Simulation summary

r²SCAN gives Na2CuTaS4 (I-42m) an electron band mass of 0.77 mₑ.

GGA-PBEsol gives In3BPSb3 (#160) a mean atomic volume of 27.9 Å³/atom.

HSE predicts that Al2ZnTi3 (#65) has a calculated band gap of 0.00 eV.

GGA-PBEsol predicts that Mg4GeS5 (#79) has an electron band mass of 0.18 mₑ.

GGA-PBEsol gives infinite-layer NiLaO2 (biaxially strained by -1.6% in the (001) plane) (remark: without LO-TO splitting) a highest-frequency Γ mode without LO–TO splitting of 607 cm-1.

DD-RSH-CAM predicts that SnO2 (#61) has a calculated band gap of 3.44 eV. When SnO2 (P42/mnm) is measured, the band gap is 3.6 eV (bulk).

r2SCAN+D3(BJ) predicts that VS2 (#166) (biaxially strained by -0.8% in the (0001) plane) has a mean atomic volume of 17.0 Å³/atom.

r²SCAN predicts that face-centered cubic Ir (biaxially strained by -1.6% in the (111) plane) has an electronic density of states near the Fermi level (within about 0.2 eV) of 0.856 states/eV per atom, an average Fermi velocity of 8.279 10⁵ m/s, a direction-averaged Drude plasma frequency of 11.05 eV, an ab-plane unscreened plasma frequency of 11.04 eV, an unscreened plasma frequency along c of 11.08 eV and a direction-averaged ρλ of 3.667 10⁻¹⁶ Ω m². As measured, Ir (Fm-3m) has a product of resistivity and mean free path of 3.8 10⁻¹⁶ Ω m² (film, 295 K, by Fuchs' model, Fuchs-Sondheimer fit of resistivity against thickness).

HSE gives Zn2AgTi (#225) an electronic density of states near the Fermi level (within about 0.2 eV) of 0.469 states/eV per atom and an average Fermi velocity of 4.760 10⁵ m/s.

optB88-vdW predicts that PtPdTiTe3Se3 (#146) has a mean atomic volume of 25.5 Å³/atom.

HSE predicts that ZnCuIr2 (#99) has a lowest optical-branch frequency at the BZ center (negative for an imaginary mode) of 109.6 cm-1.

r²SCAN gives NbCo5 (P-62m) (remark: doubtful) a lowest optical-branch frequency at the BZ center (negative for an imaginary mode) of 131.0 cm-1.